Calculated properties

Ni2Ta [I4/mmm, #139], under 10 GPa by GGA-PBEsol → a-axis length 3.092 Å, lattice parameter c 7.707 Å, density 13.45 g/cc, average nearest-neighbor distance 2.532 Å, minimum first-shell distance around Ta 2.539 Å, longest Ta–neighbour distance in the first coordination sphere 2.562 Å [measured: Ni2Ta (I4/mmm) at ambient pressure: a = 3.154, c = 7.905 Å (diffraction)]
ordered In0.75Al0.25N [Pc, #7] by GGA-PBE → directionally averaged hole effective mass (harmonic mean) 0.261 m_e
ordered In0.5Al0.5Sb [R3m, #160] by PET-OMat-S+D3(BJ) (machine-learned potential) → bulk modulus 45 GPa
ordered Sn0.5Si0.5O2 [P21, #4] by GGA-PBE → V/N 16.8 Å³ per atom
BiLaPb2O6 [P4/mmm, #123] by SevenNet-0 (machine-learned potential) → lowest ω_opt(Γ) (< 0 if imaginary) -181.0 cm-1
MnPS3 [C2/m, #12], +0.8% equibiaxial strain in (001) by optB88-vdW → V/N 20.7 Å³ per atom
ordered Ta0.5Nb0.5N [P-6m2, #187], under 12 GPa by GGA-PBEsol → electronic DOS g(EF) 0.178 states/eV per atom, Fermi-surface average of vF 4.910 10⁵ m/s
NiBrI [R3m, #160], -1.5% equibiaxial strain in (0001) by GGA-PBE → net magnetic moment μ 0.00 μ_B/atom
CaZr4O8 [R-3m] by SevenNet-0 (machine-learned potential) → bulk modulus 62 GPa
NbTaAg2O6 [R3, #146] by MACE-MPA-0 (machine-learned potential) → lowest ω_opt(Γ) (< 0 if imaginary) 64.64 cm-1
Pb2ZrTiO6 [Pmm2], -0.75% biaxial strain in the (001) plane by GGA-PBE (remark: doubtful) → directionally averaged hole effective mass (harmonic mean) 0.542 m_e
ordered Ge0.75Si0.25O2 [P2/m, #10] by PET-OMat-S+D3(BJ) (machine-learned potential) → V/N 9.2 Å³ per atom
Pd3IrTi4 [P4/mmm, #123] by GGA-PBEsol → density of electronic states g(E) within roughly 0.2 eV on either side of the Fermi level 1.305 states/eV per atom
ordered In0.5Ga0.5P [Cm, #8], +0.5% equibiaxial strain in (001) by GGA-PBEsol → computed lowest direct bandgap 0.917 eV [measured: unstrained In0.5Ga0.5P (alloy, F-43m): band gap = 1.92 eV (298 K, totally disordered alloy, near 1:1 Ga:In)]
Hg2SSe [P3m1] by MS2 (remark: doubtful: it includes the strain energy of another functional's geometry) → E_f -0.13 eV atom⁻¹
ScIn2AlO6 [R3], +1% uniaxial strain along [0001] by GGA-PBE → V/N 11.8 Å³ per atom